{"formula": "D022 NbPd3", "sg": "I4/mmm", "xc": "DFT (PBEsol)", "θD from elastic constants [K]": 391.3}
{"formula": "hexagonal close-packed Re", "xc": "DFT (PBEsol)", "θD from elastic constants [K]": 403.3, "measured": "Debye temperature 430 K (compiled low-temperature limit)"}